How well do first-principles methods describe monoclinic ErNiO3?

Volume. Calculations give 10.37 Å³/atom with r2SCAN+U. Experiment gives 10.52 Å³/atom (diffraction).